Computed values

| Compound | Space group | Case | measured | Method | Remark | Result |
|---|---|---|---|---|---|---|
| TiSe | P6_3/mmc, No. 194 | +2.4% biaxial strain in the (0001) plane, other dimensions held | - | PBEsol | - | minimum optical phonon frequency ω_min at the Γ point (imaginary modes negative) 164.3 cm-1 |
| NbSSe | - | nanosheet, +4.5% uniaxial strain in its plane, at right angles to a shortest lattice vector | - | PBEsol | - | average nearest-neighbour interatomic distance 2.502 Å; thickness d from the bottommost to the topmost atom 3.186 Å; shortest S–X distance (X in the first shell) 2.455 Å; maximum first-shell bond length around sulfur 2.484 Å; in-plane transverse strain -1.302 % |
| In4Ga4SSe7 | P3m1, No. 156 | -1.5% biaxial strain in the (0001) plane | - | SevenNet-l3i5+D3(BJ) (machine-learned potential) | - | strain energy per atom 3.393 meV atom⁻¹; average in-plane normal stress (+ tensile, − compressive) -1.364 GPa |
| hexagonal close-packed Pd | - | - | Pd (Fm-3m): density = 12 g/cm³ (at STP) | PBEsol | - | D_calc 12.10 g/cm^3; average nearest-neighbour interatomic distance 2.720 Å; a-axis lattice constant 2.720 Å; unit-cell parameter c 4.559 Å; average Pd-site bond length (12 nearest neighbors) 2.744 Å |
| Zn2PCl | P-4m2, No. 115 | - | - | BLYP | - | minimum optical phonon frequency ω_min at the Γ point (imaginary modes negative) -120.5 cm-1 |
| Cr2SbTe | P-6m2 | - | - | PBEsol | - | total magnetic moment per atom 1.51 μB per atom |
| TiWC2 | Pmm2, No. 25 | - | - | AM05 | doubtful: it includes the strain energy of another functional's geometry | formation energy -0.13 eV/atom |
| Ir2Hg2O7 | Fd-3m, No. 227 | - | - | MACE-MPA-0 (machine-learned potential) | - | G_Hill 66.26 GPa; aggregate Young's modulus Y (VRH) 174.7 GPa; elastic tensor component C11 225.7 GPa; elastic tensor component C12 127.2 GPa; elastic tensor component C44 80.82 GPa; VRH Poisson's ratio 0.318 |
| Sr2BiNbO6 | Pmm2, No. 25 | - | - | PW91 | - | volume 17.6 Å³ per atom |
| CsB2C6 | Amm2, No. 38 | -1.6% uniaxial strain along [010] | - | PBE | doubtful | strain energy per atom 3.276 meV atom⁻¹ |
| FeCoB | Pbcm, No. 57 | +1.5% uniaxial strain along [001] | - | LAK | - | total magnetic moment per atom 1.30 μB per atom |
| Cd2SSe | R-3m, No. 166 | - | - | r2SCAN | doubtful: it includes the strain energy of another functional's geometry | formation energy -0.67 eV/atom |
| LiFeP | P4/nmm, No. 129 | +4.5% uniaxial strain along [110], other dimensions held | - | LDA | - | DOS near EF (about ±0.2 eV) 0.498 states/eV per atom |
| Mg2ZnCdO4 | P-4m2 | -1% uniaxial strain along [110] | - | PBE+D3 | doubtful | mh* (harmonic average over directions) 0.712 m₀ |
| SrNi2Si4 | Fddd, No. 70 | - | - | PBE | - | formation energy -0.28 eV/atom |
| Bi4O4TeSe | Cmmm | - | - | r2SCAN | - | formation energy -1.02 eV/atom |
| alpha-SrSi2 | - | - | SrSi2 (I41/amd): formation enthalpy = -120.9 kJ/mol (298 K, Knudsen effusion mass spectrometry and weight loss) | PBEsol | - | formation energy -0.41 eV/atom |
| HfGeO4 | I-4m2, No. 119 | - | - | MACE-MPA-0 (machine-learned potential) | - | minimum optical phonon frequency ω_min at the Γ point (imaginary modes negative) 126.7 cm-1 |
| hcp Sc | - | +2.25% biaxial strain in the (10-10) plane | unstrained Sc (P63/mmc): highest zone-centre phonon = 230.5 cm⁻¹ (inelastic neutron scattering) | PBEsol | without LO-TO splitting | highest-frequency Γ mode without LO–TO splitting 215 cm-1 |
| CdZn9 | Amm2 | at 5 GPa | - | r2SCAN | - | volume 14.2 Å³ per atom |
| Co3PtSi8 | Cmmm, No. 65 | - | - | SevenNet-l3i5 (machine-learned potential) | - | formation energy -0.49 eV/atom |
| CdSnSi2O7 | C2, No. 5 | - | - | WC | doubtful: it includes the strain energy of another functional's geometry | formation energy -2.19 eV/atom |
| ScTiN2 | P3m1, No. 156 | - | - | r2SCAN | - | DOS near EF (about ±0.4 eV) 0.263 states/eV per atom |
| Mg4Se3S | Pm-3m, No. 221 | +1.2% shear strain between [001] and [110] | - | PBE | - | minimum optical phonon frequency ω_min at the Γ point (imaginary modes negative) 80.49 cm-1; mean high-frequency relative permittivity 6.248; long-wavelength refractive index n∞ averaged over polarisation directions 2.500 |
| AlGaP2 | P-3m1, No. 164 | - | - | PBE+D3(BJ) | - | DOS near EF (about ±0.2 eV) 0.306 states/eV per atom |
| Fe2Co2PtNi7 | Pmm2, No. 25 | +1.5% biaxial strain in the (001) plane | - | PBE | - | a-axis lattice constant 3.624 Å; unit-cell parameter b 3.681 Å; unit-cell parameter c 10.43 Å; D_calc 9.977 g/cm^3; average nearest-neighbour interatomic distance 2.490 Å; shortest Co–X distance (X in the first shell) 2.465 Å |
| MnCoGe | P6_3/mmc, No. 194 | +2% biaxial strain in the (0001) plane | MnCoGe (hexagonal Ni2In-type, P63/mmc): ordered moment = 2.4 μB (for Mn, NMR) | PBEsol | - | DOS near EF (about ±0.2 eV) 0.773 states/eV per atom; near-EF spin polarization -7.58 %; maximum local spin moment 2.591 μB; strain energy per atom 12.80 meV atom⁻¹; average in-plane normal stress (+ tensile, − compressive) 8.633 GPa |
| Hg4SSe2Te | P3m1, No. 156 | - | - | SevenNet-0 (machine-learned potential) | - | volume 31.4 Å³ per atom |
| Zn2SnSiO6 | R3, No. 146 | -1.2% biaxial strain in the (0001) plane | - | MACE-MPA-0 (machine-learned potential) | - | volume 10.5 Å³ per atom |
| Au2PTe3I2 | Pm, No. 6 | +1% biaxial strain in the (001) plane | - | PBE | - | DOS near EF (about ±0.2 eV) 0.343 states/eV per atom; strain energy per atom 1.316 meV atom⁻¹; average in-plane normal stress (+ tensile, − compressive) 0.701 GPa |
| Ba2HfReO6 | P4/mmm, No. 123 | - | - | SevenNet-l3i5 (machine-learned potential) | - | G_Hill 77.01 GPa; aggregate Young's modulus Y (VRH) 201.0 GPa; elastic tensor component C11 299.5 GPa; elastic tensor component C12 118.4 GPa; elastic tensor component C13 104.2 GPa; elastic tensor component C33 293.1 GPa |
| Ru2Rh | C2/c, No. 15 | -1.2% uniaxial strain along [001] | - | rVV10 | - | DOS near EF (about ±0.2 eV) 0.894 states/eV per atom |